Simulation summary

- Na2HgCl2Br2 (space group C2, no. 5): r²SCAN mean distance d_avg of the 4 nearest atoms from the Na site 2.875 Å
- HRhS2 (space group Pmn21), -2% biaxial strain in the (010) plane: vdW-DF-cx V/N 15 Å³ per atom
- Si4As7N (space group R3, no. 146): HSE near-Fermi-level density of states (DOS, window half-width ≈ 0.4 eV) 0.125 states/eV per atom
- wurtzite ZnTe (space group P63mc), +5.4% shear strain between [1-100] and [11-20]: HSE calculated direct band gap 2.116 eV; vs expt.: ZnTe (P63mc): band gap 2.3 eV (nanostructure, micro-photoluminescence of single nanowires at room temperature)
- Mg3Te2Se (space group Immm, no. 71): HSE ΔEf -1.1 eV per atom
- Pd4ZnCuAl2 (space group Cmmm, no. 65): HSE V/N 14 Å³ per atom
- Li2Nb2Se3S (space group P3m1, no. 156), uniaxial [11-20] strain of +1.5%: HSE lattice constant a 3.457 Å, unit cell dimension c 13.35 Å, crystal density 5.583 g/cc, ⟨dNN⟩ 2.570 Å, shortest Nb nearest-neighbour distance 2.506 Å, maximum distance from Nb to its first-shell neighbors 2.610 Å
- Ca2PdPtGa4Sn2 (space group Amm2, no. 38): HSE near-Fermi-level density of states (DOS, window half-width ≈ 0.4 eV) 0.281 states/eV per atom, Hill shear modulus 27.22 GPa, VRH Young's modulus 72.58 GPa, largest normal-mode wavenumber at the simulation cell's Brillouin-zone center 209.8 cm-1, ν (Hill average) 0.333, speed of sound (longitudinal, polycrystalline) 3.939 km/s
- Ni9In2Sb (space group P-3m1, no. 164): GGA-PBEsol magnetic moment per atom 0.0 μ_B/atom
- Ru5GeSi4 (space group P4/mmm, no. 123): PET-MAD-S 1.6 (machine-learned potential) lowest zone-center optical phonon frequency (negative if imaginary) 67.77 cm-1
- Ga4B3As7 (space group R3m, no. 160): PET-OMAD-S (machine-learned potential) elastic stiffness c44 44.56 GPa, ν (Hill average) 0.254, Vickers hardness (empirical model) 7.491 GPa, speed of sound (longitudinal, polycrystalline) 5.316 km/s, S-wave velocity of the polycrystalline material 3.055 km/s, elastic-constant Debye temperature TD 380.9 K
- InPt2Te3 (space group P-3m1, no. 164): GGA-PBEsol elastic stiffness c33 82.22 GPa, elastic stiffness c44 46.65 GPa, directionally averaged bare plasma frequency 5.945 eV, ħω_p,ab 6.155 eV, Drude plasma frequency for light polarized along c 5.502 eV, orientationally averaged ρλ figure of merit 12.73 10⁻¹⁶ Ω m²
- silver tetraiodozincate (space group I-4, no. 82): GGA-PBEsol compression modulus 18 GPa
- 1T-titanium diselenide: vdW-DF3-opt1 near-Fermi-level density of states (DOS, window half-width ≈ 0.2 eV) 0.332 states/eV per atom, mean Fermi velocity ⟨vF⟩ 3.900 10⁵ m/s
- MnCo2Sn (space group Fm-3m), -3% uniaxial strain along [110]: GGA-PBEsol (remark: without LO-TO splitting) highest Γ-point phonon frequency 266 cm-1
- 4H-tin disulfide (space group P6_3mc, no. 186), P = 4 GPa: rev-vdW-DF2 lowest zone-center optical phonon frequency (negative if imaginary) 43.87 cm-1, direction-averaged lattice contribution to the thermal conductivity at 300 K 10.82 W/(m·K), phonon thermal conductivity perpendicular to the c-axis at 300 K 14.01 W/(m·K), c-axis κ_lat at 300 K 4.433 W/(m·K), κl,avg (300 K, no isotope scattering) 11.18 W/(m·K); vs expt.: SnS2 (P-3m1): thermal conductivity 3.45 W/(m K) (nanostructure, 16 nm, in the basal plane, 295 K, microfabricated thermoelectric measurement platform)
- Ca2VO4 (space group I4/mmm, no. 139): r²SCAN magnetic moment per atom 0.1 μ_B/atom
- Pb2BiSbSe5 (space group Cm, no. 8): HISS calculated direct band gap 1.224 eV, mh* (harmonic average over directions) 0.288 m_0
- Ta8MnMo (space group P-1), at 2.5 GPa: r²SCAN V/N 17 Å³ per atom
- tungsten thiotetrachloride (space group P-1, no. 2): HSE06+D3(BJ) calculated electronic band gap 2.8 eV
- WRu4Al3 (space group I4/mmm, no. 139), uniaxial [100] strain of -0.75%: rev-vdW-DF2 calculated electronic band gap 0.0 eV
- SnCd3SeTe3 (space group R3m): r²SCAN near-Fermi-level density of states (DOS, window half-width ≈ 0.2 eV) 0.024 states/eV per atom
- silicon (space group Ia-3, no. 206), P = 8 GPa: GGA-PBEsol Hill shear modulus 62.32 GPa, VRH Young's modulus 160.2 GPa, elastic stiffness c11 215.8 GPa, elastic stiffness c12 78.36 GPa, elastic stiffness c44 58.39 GPa, ν (Hill average) 0.285; vs expt.: Si (Fd-3m): shear modulus 66.6 GPa (isotropic aggregate from single-crystal elastic constants); Si (diamond, Fd-3m) at ambient pressure: Poisson's ratio 0.22 (single crystal); Si (phase not stated): Young's modulus 164 GPa (polycrystal, indentation modulus, as-grown fluidized-bed granules, nanoindentation)
- Hg5Se4Te (space group R3m, no. 160): LDA V/N 29 Å³ per atom
- W3As4 (space group I4/mmm, no. 139): WC near-Fermi-level density of states (DOS, window half-width ≈ 0.2 eV) 0.557 states/eV per atom
- InGa3AlP5 (space group Cm): GGA-PBEsol V/N 21 Å³ per atom
- RbTlCuAuI4 (space group C2), -0.5% uniaxial strain along [100]: HSE (remark: doubtful: the k-points may have missed a band edge, or a crossing of bands) calculated electronic band gap 3.8 eV
- Mo2WSe6 (space group Cm, no. 8), P = 1 GPa: r2SCAN+D3(BJ) calculated electronic band gap 1.0 eV
- GeSi3 (space group R3m, no. 160): PET-OMAD-S (machine-learned potential) V/N 21 Å³ per atom
- K4IBrCl2F4 (space group Amm2, no. 38), (001) in-plane biaxial strain of -3%: HSE calculated electronic band gap 3.2 eV
- In3GaSeS3 (space group Pm, no. 6), (001) in-plane biaxial strain of -1%: HSE (remark: without LO-TO splitting) highest Γ-point phonon frequency 352 cm-1
- RhSn2 (space group I4/mcm, no. 140): AM05 V/N 19 Å³ per atom; vs expt.: volume 19.25 Å³/atom (diffraction)